Q: What does r²SCAN give for ScAlN₂ in No. 160 (+2% isotropic strain within the (0001) plane) (remark: without LO-TO splitting)?
A: The top optical phonon is 692 cm⁻¹.

Q: What does r²SCAN give for Sr2ZrPbO6 in Pm (remark: without LO-TO splitting)?
A: The top optical phonon is 740 cm⁻¹.

Task: estimate the PBEsol result for Mg₇Se₃Te₄ in No. 160 (remark: without LO-TO splitting).
Answer: top optical phonon 316 cm⁻¹

Task: estimate the r²SCAN result for YFe2GeSi in I4mm (+1.5% biaxial strain in the (001) plane) (remark: doubtful: it relaxed to a cell whose proportions differ from the given one's by over 8%; without LO-TO splitting).
Answer: top optical phonon 370 cm⁻¹

Task: estimate the WC result for hawleyite (CdS) (remark: without LO-TO splitting).
Answer: top optical phonon 254 cm⁻¹
Measurements on CdS (F-43m) find a highest zone-centre phonon of 246 cm⁻¹ (film, 4.1 nm, 100 K, in situ resonant Raman).

Q: What does r²SCAN give for BeCu₂Cl₄ in No. 121 (remark: without LO-TO splitting)?
A: The top optical phonon is 528 cm⁻¹.

Task: estimate the r²SCAN result for B₂AsSb in No. 160 (remark: without LO-TO splitting).
Answer: top optical phonon 684 cm⁻¹

Task: estimate the PET-OMat-S (machine-learned potential) result for Cs₂SrZn₂Se₃S in No. 8 (remark: without LO-TO splitting).
Answer: top optical phonon 237 cm⁻¹

Task: estimate the MACE-MPA-0 (machine-learned potential) result for LiLuSTe in No. 156 (remark: without LO-TO splitting).
Answer: top optical phonon 365 cm⁻¹

Task: estimate the HSE06 result for SrLaO₄ in No. 8 (remark: without LO-TO splitting).
Answer: top optical phonon 1201 cm⁻¹

Task: estimate the r²SCAN result for InAlO3 in R3m (remark: without LO-TO splitting).
Answer: top optical phonon 671 cm⁻¹

Task: estimate the PET-OMat-S (machine-learned potential) result for SnSi₅C₆ in No. 115 (remark: without LO-TO splitting).
Answer: top optical phonon 877 cm⁻¹

Task: estimate the PBE0-1/3 result for SrSnSeO₆ in No. 149 (remark: without LO-TO splitting).
Answer: top optical phonon 734 cm⁻¹

Q: What does MACE-MPA-0 (machine-learned potential) give for AgNi₂VS₄ in No. 111 (under uniaxial strain of +2.4% in the [110] direction, other dimensions fixed) (remark: without LO-TO splitting)?
A: The top optical phonon is 369 cm⁻¹.

Q: What does PET-OMAD-S+D3(BJ) (machine-learned potential) give for SnInAsSe in P3m1 (remark: without LO-TO splitting)?
A: The top optical phonon is 225 cm⁻¹.

Q: What does r²SCAN give for Ca₂MnO₃ in No. 71 (with the lattice vectors of Ca₂CuO₃) (remark: without LO-TO splitting)?
A: The top optical phonon is 662 cm⁻¹.

Task: estimate the HSE06+D3(BJ) result for MoSSe in No. 8 (+2.25% (100) biaxial strain, out-of-plane dimension fixed) (remark: without LO-TO splitting).
Answer: top optical phonon 455 cm⁻¹
Experimentally, MoSSe (Janus 2H-type monolayer, P3m1) has a highest zone-centre phonon of 441 cm⁻¹ (monolayer, 298 K, Raman).

Task: estimate the MACE-MPA-0 (machine-learned potential) result for Sn3Ge5 in Cm (+2% biaxial strain in the (001) plane) (remark: without LO-TO splitting).
Answer: top optical phonon 218 cm⁻¹

Q: What does PBEsol give for Zn₂ScNO₂ in No. 36 (remark: without LO-TO splitting)?
A: The top optical phonon is 605 cm⁻¹.

Q: What does PET-OMat-S (machine-learned potential) give for YPt₂Pd in No. 123 (remark: without LO-TO splitting)?
A: The top optical phonon is 188 cm⁻¹.

Q: What does r²SCAN give for MgO (uniaxial strain ∥ [110]: +0.8%) (remark: without LO-TO splitting)?
A: The top optical phonon is 408 cm⁻¹.
In the lab, unstrained MgO (rocksalt, Fm-3m) shows a highest zone-centre phonon of 396 cm⁻¹ (single crystal, 300 K, infrared spectroscopic ellipsometry).

Q: What does PET-OMAD-S (machine-learned potential) give for Mg₂Hg₂SSe₃ in No. 156 (-1% isotropic strain within the (10-10) plane) (remark: without LO-TO splitting)?
A: The top optical phonon is 340 cm⁻¹.

Q: What does PBEsol give for VWB₂ in No. 38 (at p = 10 GPa) (remark: without LO-TO splitting)?
A: The top optical phonon is 764 cm⁻¹.

Task: estimate the HSE06 result for Ir₃Ga₂Al in No. 123 (+0.75% isotropic strain within the (001) plane) (remark: without LO-TO splitting).
Answer: top optical phonon 383 cm⁻¹

Task: estimate the r²SCAN result for MgB2GeN4 in I-42m (remark: without LO-TO splitting).
Answer: top optical phonon 938 cm⁻¹

Task: estimate the HSE06 result for PtCu3 in Pm-3m (-1.2% biaxial strain in the (001) plane) (remark: without LO-TO splitting).
Answer: top optical phonon 230 cm⁻¹

Task: estimate the HSE06 result for Ta₂Mo₃ in No. 69 (remark: without LO-TO splitting).
Answer: top optical phonon 257 cm⁻¹

Q: What does PBEsol give for Mg₂HfZrCu₄ in No. 123 (remark: without LO-TO splitting)?
A: The top optical phonon is 286 cm⁻¹.

Q: What does HSE06 give for CuZn2GaTe4 in I-42m (+1.6% biaxial strain in the (100) plane) (remark: without LO-TO splitting)?
A: The top optical phonon is 200 cm⁻¹.

Q: What does LDA give for rock-salt TaC in Fm-3m (-1.5% uniaxial strain along [111]) (remark: without LO-TO splitting)?
A: The top optical phonon is 581 cm⁻¹.

Task: estimate the PBEsol result for YScGe2 in Amm2 (remark: without LO-TO splitting).
Answer: top optical phonon 235 cm⁻¹

Q: What does r2SCAN+D3(BJ)-ATM give for Sr₂ScNbO₆ in No. 148 (with the lattice vectors of Sr₂ScBiO₆) (remark: without LO-TO splitting)?
A: The top optical phonon is 776 cm⁻¹.